DFT results

V_P^0 in In2NP (R3m) (relative to the pure elements, supercell of 28 atoms) was studied in PBEsol, where its ΔEf equals 0.30 eV.
Within optB88-vdW, Sn_Si (next to 4 Co) in Co2NiSi6 (C2/m) (site fraction 1/24) is found to have a density of states N(E) averaged over approximately EF ± 0.4 eV of 0.246 states/eV per atom.
ordered Ti3In0.5Ga0.5 (P-6m2) was studied in PBEsol, where its lattice constant a equals 5.734 Å, its cell parameter along the c axis equals 4.670 Å, its mass density equals 5.891 g/cm3, its average nearest-neighbor distance equals 2.837 Å and its average bond length from Ga to its 12 closest atoms equals 2.856 Å.
A (110)-oriented surface of MnFePdNi (Pmm2) (6.4 Å thick film) was studied in PBEsol, where its total magnetic moment per atom equals 1.94 Bohr magnetons per atom.
Within LDA, a (100)-oriented surface of hafnium dioxide (Pca21) (10.4 Å thick film) (remark: doubtful: it includes the strain energy of another functional's geometry) is found to have a surface energy per unit area of 1.94 J m⁻².
ordered Hf0.25Zr0.25Ti0.5O2 (Pmm2) was studied in PBE, where its theoretical widest band gap in the vicinity of the Fermi level equals 2.054 eV and its theoretical energy gap between occupied and unoccupied states equals 2.054 eV.
Pb4HfSnSb2O13 (Cm) was studied in SevenNet-l3i5 (machine-learned potential), where its G_Hill equals 66.45 GPa, its E_VRH equals 169.8 GPa, its ω_max(Γ) of the simulation cell equals 754.5 cm⁻¹, its enthalpy of mixing ΔH_mix from the Imm2 end members Pb4Hf2Sb2O13 and Pb4Sn2Sb2O13 equals 0.285 meV per atom, its Hill-averaged Poisson ratio equals 0.278 and its longitudinal sound velocity vl (polycrystalline) equals 5.061 km s⁻¹.
A (0001)-oriented surface of D019 Mg0.25Cd0.75 (7.5 Å thick film) was studied in LDA, where its density of states N(E) averaged over approximately EF ± 0.2 eV equals 0.465 states/eV per atom.
Within rev-vdW-DF2, an atomically thin sheet of CdI2-type cobalt(IV) oxide (1 monolayer) is found to have a density of states N(E) averaged over approximately EF ± 0.2 eV of 0.757 states/eV per atom, a spin polarization around the Fermi energy of -74.90 % and a maximum local spin moment of 0.755 Bohr magnetons.
Within MACE-MPA-0 (machine-learned potential), H_i^0 in TiRu3O8 (R-3) (relative to the pure elements, supercell of 24 atoms) is found to have a ΔEf of -0.91 eV.
A (11-20)-oriented surface of titanium monosulphide (P-6m2) (11.3 Å thick film) was studied in PBEsol, where its surface energy per unit area equals 1.99 J m⁻².
Ni3Al5 (C2/m) was studied in PBEsol, where its density of states N(E) averaged over approximately EF ± 0.4 eV equals 0.404 states/eV per atom.
Within PBEsol, a (11-20)-oriented surface of HfMoN2 (P-6m2) (8.9 Å thick film) is found to have an average nearest-neighbor distance of 2.096 Å, a vertical distance between the film's topmost and bottommost nuclei of 7.544 Å and a minimum nearest-neighbour distance of 2.028 Å.
Within r2SCAN, a (0001)-oriented surface of corundum-type dititanium trioxide (R-3c) (4.7 Å thick film) is found to have a work function of 3.16 eV. Measurements on Ti2O3 (R-3c) find a work function of 3.9 eV (single crystal, (10-12) face, UHV cleaved).
t-tellurium was studied in r2SCAN, where its cell volume per atom equals 35.7 Å3/atom. Measurements on it find a volume of 34.00 Å³/atom (diffraction).
ScVGe2Si2 (Amm2) was studied in MACE-MPA-0 (machine-learned potential), where its formation enthalpy equals -0.28 eV/atom.